{"compound": "TaWMo2N4", "space_group": "P-3m1", "system": "at 3 GPa", "method": "r2SCAN", "lattice constant a [Å]": 2.846, "lattice constant c [Å]": 11.53, "density [g/cm³]": 12.58, "mean distance to the nearest neighbour [Å]": 2.167, "shortest distance from Ta to its first shell of neighbours [Å]": 2.240, "longest distance from Ta to its first shell of neighbours [Å]": 2.240}
{"compound": "Ba2HfS2Se2", "space_group": "I4/mmm", "method": "HSE06", "lattice constant a [Å]": 4.960, "lattice constant c [Å]": 16.41, "density [g/cm³]": 5.556, "mean distance to the nearest neighbour [Å]": 2.756, "shortest distance from S to its first shell of neighbours [Å]": 2.480, "longest distance from S to its first shell of neighbours [Å]": 2.480}
{"compound": "Sc₂Te", "space_group": "I4/mmm, #139", "method": "r2SCAN", "lattice constant a [Å]": 4.110, "lattice constant c [Å]": 16.09, "density [g/cm³]": 5.316, "mean distance to the nearest neighbour [Å]": 2.926}
{"compound": "TiW2NbSi4", "space_group": "Pmm2", "method": "r2SCAN", "lattice constant a [Å]": 3.115, "lattice constant b [Å]": 7.948, "lattice constant c [Å]": 4.817, "density [g/cm³]": 8.642, "mean distance to the nearest neighbour [Å]": 2.592}
{"compound": "Mg2CdZnO4", "space_group": "R-3m", "system": "+3% uniaxial strain along [0001]", "method": "PBEsol", "lattice constant a [Å]": 3.050, "lattice constant c [Å]": 31.29, "density [g/cm³]": 5.739, "mean distance to the nearest neighbour [Å]": 2.160, "shortest distance from Mg to its first shell of neighbours [Å]": 2.122, "longest distance from Mg to its first shell of neighbours [Å]": 2.138}
{"compound": "MgV₂O₆", "space_group": "C2/m, #12", "method": "PBEsol", "lattice constant a [Å]": 9.890, "lattice constant b [Å]": 3.463, "lattice constant c [Å]": 6.994, "density [g/cm³]": 3.112, "mean distance to the nearest neighbour [Å]": 1.734, "β of the conventional cell [°]": 98.13, "experiment": "a = 9.296, b = 3.5, c = 6.741 Å (monoclinic brannerite-type, powder XRD, on the paper's own axes)"}
{"compound": "Bi₂O₂S", "space_group": "Pnnm, #58", "method": "PBEsol", "lattice constant a [Å]": 3.824, "lattice constant b [Å]": 11.90, "lattice constant c [Å]": 3.819, "density [g/cm³]": 9.208, "mean distance to the nearest neighbour [Å]": 2.446, "experiment": "a = 3.874 Å (X-ray diffraction, on the paper's own axes)"}
{"compound": "YLu₃Zr₂P₆", "space_group": "Amm2, #38", "system": "(010) in-plane biaxial strain of +0.75%", "method": "r2SCAN", "lattice constant a [Å]": 5.497, "lattice constant b [Å]": 5.446, "lattice constant c [Å]": 16.47, "density [g/cm³]": 6.616, "mean distance to the nearest neighbour [Å]": 2.704, "shortest distance from Lu to its first shell of neighbours [Å]": 2.717}